Calculated properties

MACE-MPA-0 (machine-learned potential) predicts that CaLa2YRu in P4/mmm has a lowest zone-center optical phonon frequency (negative if imaginary) of 26.18 1/cm.
vdW-DF-C09 predicts that NiCu2 in I4/mmm has a volume per atom of 10.9 Å^3/atom.
WC predicts that ScPd2Zn in P4/mmm has a density of states within about 0.2 eV of the Fermi energy of 0.642 states/eV per atom and an avg. Fermi velocity vF of 3.829 10⁵ m/s.
v2-sregTM gives MgHgS2 in P3m1 a calculated lowest direct bandgap of 0.806 eV.
r²SCAN gives MgSe2 in Pnnm (on the lattice of MgTe2) an average nearest-neighbor distance of 2.635 Å and a Se-site bond length averaged over the 4 nearest neighbours of 2.869 Å.
r²SCAN gives LaScN2 in P3m1 a volume per atom of 14.8 Å^3/atom.
MACE-MPA-0 (machine-learned potential) gives CaAgAuIn in F-43m a volume per atom of 21.9 Å^3/atom.
SevenNet-0 (machine-learned potential) gives Sr2BaAl in P4mm (on the lattice of Sr2CaAl) (remark: doubtful: it relaxed to a cell whose proportions differ from the given one's by over 8%) a lowest zone-center optical phonon frequency (negative if imaginary) of 44.34 1/cm.
optB88-vdW predicts that LaPd2Si in R-3m (on the lattice of LaPd2Ga) has a density of states within about 0.2 eV of the Fermi energy of 0.638 states/eV per atom and an avg. Fermi velocity vF of 4.995 10⁵ m/s.
PBEsol+DMFT predicts that RuPt3 in Pmmm has a largest persistent d-electron local moment in the paramagnet of 0.336 Bohr magnetons, a maximum short-time (τ = 0) d-shell moment of 1.634 Bohr magnetons and a m*/m_band of 1.137.
PBEsol+SOC predicts that Fe5Ga in Cmmm has a net magnetic moment μ of 1.91 μB/atom.
r²SCAN gives CeAgO in P4/nmm a calculated electronic band gap of 0.00 eV.
r²SCAN gives ordered Ge0.8Si0.2 in C2/m a formation energy per atom of 0.01 eV atom⁻¹.
HLE17 gives beta-Si3N4 in P63/m a calculated lowest direct bandgap of 5.419 eV. In the lab, Si3N4 (c (cubic), Fd-3m) shows a band gap of 4.8 eV.
r²SCAN gives MgPb2S2Se in I4/mmm a directionally averaged hole effective mass (harmonic mean) of 0.418 m₀ and a median energy of optical transitions of 3.861 eV.
SevenNet-l3i5 (machine-learned potential) gives AgCuGa2S2Te2 in C2 a volume per atom of 25.0 Å^3/atom.
MACE-MPA-0 (machine-learned potential) predicts that Hg3ZnS3Se in P3m1 has a lowest zone-center optical phonon frequency (negative if imaginary) of 19.64 1/cm.
DFT-LDA predicts that VRh in Cmmm has a volume per atom of 12.9 Å^3/atom. As measured, VRh (P4/mmm) has a volume of 13.58 Å³/atom (diffraction).
r²SCAN predicts that Mg2AlGa3O8 in R-3m (+4.5% shear strain between [11-20] and [1-100]) has a strain energy of 6.548 meV atom⁻¹ and a shearing stress (τ) of 4.598 GPa.
optPBE-vdW gives MgCdZnS3 in Imm2 a directionally averaged hole effective mass (harmonic mean) of 0.496 m₀.
DFT-LDA predicts that 6H-silicon carbide (+2.4% biaxial strain in the (0001) plane, other dimensions held) has a calculated electronic band gap of 1.96 eV. Measurements on unstrained SiC (6H, P63mc) find a band gap of 2.9 eV (300 K, indirect).
evGW0@r2SCAN predicts that NiAs-type magnesium telluride in P63/mmc (+1% biaxial strain in the (0001) plane) has a calculated lowest direct bandgap of 3.106 eV. Experiment gives unstrained MgTe (F-43m) a band gap of 3.6 eV.
HSE06+D3 gives BSeCl in Amm2 (-1% uniaxial strain along [010]) a calculated electronic band gap of 2.90 eV.
GGA-PBEsol predicts that Ti2Cr2C3 in C2/m has a volume per atom of 10.2 Å^3/atom.
HSE predicts that Co2PdPt5 in I4/mmm has a density of states within about 0.2 eV of the Fermi energy of 0.481 states/eV per atom, a spin polarisation in the vicinity of the Fermi level of -14.35 % and a max. atomic spin moment ms of 2.512 Bohr magnetons.
SevenNet-0 (machine-learned potential) predicts that VCr7 in Pm-3 has a bulk modulus K of 238 GPa.
HSE06+D3(BJ) predicts that Pt5S3Se5Te2 in P3m1 (remark: doubtful: it relaxed to a cell whose proportions differ from the given one's by over 8%) has a stiffness matrix element C33 of 46.03 GPa, a stiffness matrix element C44 of 56.73 GPa and a Poisson's ratio νH in the Hill approximation of 0.221.
BEEF-vdW predicts that Mg5SSe4 in I4/mmm (+1.5% biaxial strain in the (001) plane, other dimensions held) has a strain energy of 4.058 meV atom⁻¹ and an average in-plane stress (σxx + σyy)/2 (tensile > 0) of 2.051 GPa.
MACE-MPA-0 (machine-learned potential) predicts that Ti2Zn3Ga in Pmm2 has a volume per atom of 15.2 Å^3/atom.
DFT-LDA predicts that ScAl4Sb5 in I-4 (remark: doubtful) has a me* of 0.61 m₀.
HISS+SOC predicts that Sr2Zn3CdO6 in C2 (remark: without LO-TO splitting) has a highest optical phonon frequency at Γ of 658 1/cm.
optB88-vdW gives Sr2AuP in R3m a formation energy per atom of -0.98 eV atom⁻¹.